orthorhombic ZrGeO4 (Cmmm, #65) was studied in PBEsol (remark: doubtful), where its formation energy equals -2.56 eV per atom.
MgIn (P4/mmm) (-1% biaxial strain in the (110) plane) was studied in revTPSS, where its volume equals 22.1 Å³ per atom. Measurements on unstrained MgIn (P4/mmm) find a volume of 23.03 Å³/atom (diffraction).